First-principles data

PET-OMat-S (machine-learned potential) predicts that cubic LiRh₂Ga (#225) (remark: without LO-TO splitting) has a highest optical phonon frequency at Γ of 425 cm⁻¹.

rVV10 predicts that monoclinic Sb₄Se₄I₃Cl (#8) (remark: without LO-TO splitting) has a highest optical phonon frequency at Γ of 198 cm⁻¹.

SevenNet-l3i5 (machine-learned potential) predicts that Cd2SnSiAs4 (I-4) (remark: without LO-TO splitting) has a highest optical phonon frequency at Γ of 320 cm⁻¹.

DFT (PBEsol) gives WGaAl2 (I4/mmm) (remark: without LO-TO splitting) a highest optical phonon frequency at Γ of 378 cm⁻¹.

HSE06 hybrid DFT predicts that Cs2KMoI6 (Fm-3m) (remark: without LO-TO splitting) has a highest optical phonon frequency at Γ of 188 cm⁻¹.

Experimentally, unstrained ZnGa2O4 (Fd-3m) has a highest zone-centre phonon of 706 cm⁻¹ (powder, Raman). HSE06 hybrid DFT gives spinel zinc gallate (#227) (+3% [110] uniaxial strain, lateral dimensions fixed) (remark: without LO-TO splitting) a highest optical phonon frequency at Γ of 689 cm⁻¹.

vdW-DF predicts that tetragonal AgBiF₄ (#141) (remark: without LO-TO splitting) has a highest optical phonon frequency at Γ of 388 cm⁻¹.

When GaAs (F-43m) is measured, the highest zone-centre phonon is 269.1 cm⁻¹ (polycrystal, 295 K, micro-Raman). DFT (PBEsol) gives SC16 GaAs (Pa-3) (remark: without LO-TO splitting) a highest optical phonon frequency at Γ of 248 cm⁻¹.

DFT (PBEsol) predicts that cubic TiRuRhGe (#216) (remark: without LO-TO splitting) has a highest optical phonon frequency at Γ of 233 cm⁻¹.

DFT (PBEsol) predicts that HfTi3Zn4 (I4/mmm) (remark: without LO-TO splitting) has a highest optical phonon frequency at Γ of 277 cm⁻¹.

HSE06 hybrid DFT predicts that cubic Pt₆AuMn (#225) (remark: not the ground state; without LO-TO splitting) has a highest optical phonon frequency at Γ of 198 cm⁻¹.

HSE06 hybrid DFT gives cubic ZnNi₂Sb (#225) (remark: without LO-TO splitting) a highest optical phonon frequency at Γ of 176 cm⁻¹.